Simulation summary

- LuPdGa2 in Cmcm: r2SCAN meta-GGA energy of formation -0.82 eV/atom
- O<sub>7</sub>STe<sub>2</sub> in Pmn2<sub>1</sub>: r2SCAN+D4 energy of formation -1.25 eV/atom
- Br<sub>2</sub>GeHfZr in P3m1: r2SCAN+rVV10 energy of formation -1.16 eV/atom
- SeTh in P4/nmm: r2SCAN+rVV10 energy of formation -1.75 eV/atom
- Be2SiC2 in P42/nmc: r2SCAN meta-GGA energy of formation -0.11 eV/atom
- Ho<sub>2</sub>PbS<sub>4</sub> in Pnma: r2SCAN+rVV10 energy of formation -1.93 eV/atom
- MgP<sub>2</sub>Sn in Pmc2<sub>1</sub>: r2SCAN meta-GGA energy of formation -0.40 eV/atom
- CaIn5N2 in R-3m: r2SCAN+rVV10 energy of formation -0.36 eV/atom
- DyNaPb<sub>2</sub> in I4/mmm: r2SCAN meta-GGA energy of formation -0.42 eV/atom
- B<sub>2</sub>BiO<sub>6</sub>Sm in P-1: r2SCAN meta-GGA energy of formation -2.64 eV/atom
- elpasolite Cs2NaScF6 in Fm-3m: r2SCAN meta-GGA energy of formation -3.59 eV/atom
- AgLiTe in P6<sub>3</sub>mc: GGA-PBE energy of formation -0.52 eV/atom
- Ba<sub>2</sub>MoO<sub>6</sub>Zn in P4/mmm: HSE06 hybrid DFT energy of formation -2.24 eV/atom
- Bi<sub>2</sub>Li<sub>3</sub>Pt<sub>2</sub> in R3m: r2SCAN+rVV10 energy of formation -0.51 eV/atom
- alpha-iodic acid (HIO<sub>3</sub>): r2SCAN+D4 energy of formation -0.49 eV/atom; vs lab value: formation enthalpy = -238.6 kJ/mol (298.15 K)
- HfTiInN in P-3m1: r2SCAN meta-GGA energy of formation -1.16 eV/atom
- Br<sub>8</sub>Mg<sub>3</sub>Nd<sub>2</sub>O<sub>2</sub> in P-3m1: r2SCAN meta-GGA energy of formation -2.27 eV/atom
- In<sub>4</sub>LuNiZn in P4/mmm: GGA-PBEsol energy of formation -0.29 eV/atom
- H<sub>4</sub>MgSr in Cmc2<sub>1</sub>: optB86b-vdW energy of formation -0.47 eV/atom
- CaCo2Ge2 in I4/mmm: GGA-PBEsol energy of formation -0.52 eV/atom
- BrF<sub>4</sub>NaPb<sub>2</sub> in P4/mmm: r2SCAN meta-GGA energy of formation -2.40 eV/atom
- BaPt<sub>2</sub>Ra<sub>3</sub> in P3m1: r2SCAN meta-GGA energy of formation -0.66 eV/atom
- Cl<sub>3</sub>CsSi in R3m: r2SCAN+rVV10 energy of formation -1.52 eV/atom
- monoclinic Ca<sub>2</sub>Nb<sub>2</sub>O<sub>7</sub>: r2SCAN meta-GGA energy of formation -3.20 eV/atom; vs lab value: formation enthalpy = -3346 kJ/mol, or -3.153 eV/atom (298.15 K)